{"compound": "cubic strontium germanate", "method": "HISS", "volume [Å³/atom]": 10.7, "measured": "SrGeO3 (C2/c): volume 15.91 Å³/atom (293 K, diffraction)"}
{"compound": "RbHTe", "space_group": "P2_1/m, #11", "method": "r²SCAN", "formation energy per atom [eV per atom]": -0.65}